Simulation summary

MACE-MPA-0 (machine-learned potential) predicts that Li₂SrTaNbO₇ (space group Cmmm) has a volume of 12 Å³/atom.
PBE predicts that Ta₂Nb₂AsP₃ (space group C2) (+2% axial strain in the [100] direction) has a volume of 17 Å³/atom.
vdW-DF-cx gives ZrTa₂C₃ (zirconium tantalum carbide) (space group C2/c) a volume of 12 Å³/atom.
PBE+D3(BJ) gives TaMo₃S₈ (tantalum molybdenum sulfide) (space group P-6m2) ((0001) in-plane biaxial strain of +4.5%) a volume of 19 Å³/atom.
r²SCAN gives LiBiTi₂O₆ (lithium bismuth titanium oxide) (space group R3) ((0001) in-plane biaxial strain of -2%) a volume of 11 Å³/atom.
PET-OMat-S (machine-learned potential) predicts that elpasolite Cs₂LiLaCl₆ has a volume of 32 Å³/atom.
Stillinger-Weber (force field) gives ordered CdS₀.₅Se₀.₅ (space group P3m1) ((11-20) in-plane biaxial strain of +1.5%) a volume of 27 Å³/atom.
When AgVO3 (C2/c) is measured, the volume is 14.08 Å³/atom (diffraction). PBE+U predicts that β-AgVO₃ (space group Cm) has a volume of 13 Å³/atom.
PBEsol predicts that Fe₂Co₂Ni intermetallic (space group R3m) has a volume of 11 Å³/atom.
In experiments on NiSi2 (Fm-3m), the volume is 13.17 Å³/atom (diffraction). PBEsol predicts that fluorite-type NiSi₂ has a volume of 13 Å³/atom.
rev-vdW-DF2 gives TiTaSiGe (space group Pmmm) ((001) in-plane biaxial strain of +2%) a volume of 16 Å³/atom.
Measurements on Ni (Fm-3m) find a volume of 10.94 Å³/atom (293 K, diffraction). r²SCAN gives Ni (space group Fm-3m) a volume of 11 Å³/atom.
PBEsol gives NiCuSe2S2 (space group P2/m) a volume of 17 Å³/atom.
PBE gives D023 HfAl3 (space group I4/mmm) a volume of 17 Å³/atom.
GFN1-xTB (tight binding) gives Sn2Si3Ge5 (space group Cm) a volume of 25 Å³/atom.
In experiments on CaSi2 (P-3m1), the volume is 22.25 Å³/atom (diffraction). LDA gives tetragonal CaSi₂ a volume of 19 Å³/atom.
Measurements on CrB4 (Immm) find a volume of 7.48 Å³/atom (293 K, diffraction). PET-OMAD-S (machine-learned potential) predicts that CrB₄ (chromium boride) (space group Immm) has a volume of 7 Å³/atom.
PET-MAD-S 1.6 (machine-learned potential) predicts that ordered Cd₀.₅Hg₀.₅Te (space group P3m1) has a volume of 35 Å³/atom.
PET-OMat-S (machine-learned potential) gives TaGe (space group F-43m) a volume of 25 Å³/atom.
r²SCAN predicts that CdPbSeTe (space group R3m) has a volume of 37 Å³/atom.
PBE gives PtPdSi (platinum palladium silicide) (space group P4₂/mmc) a volume of 16 Å³/atom.
PBE predicts that MgSnN2 (space group I-42d) has a volume of 14 Å³/atom.
r²SCAN predicts that HfNbO₄ (hafnium niobium oxide) (space group Cmmm) has a volume of 12 Å³/atom.
Experimentally, unstrained Ga2O3 (C2/m) has a volume of 10.44 Å³/atom (273 K, diffraction). GFN1-xTB (tight binding) gives alpha-Ga₂O₃ (space group R-3c) (+0.75% axial strain in the [1-100] direction) a volume of 10 Å³/atom.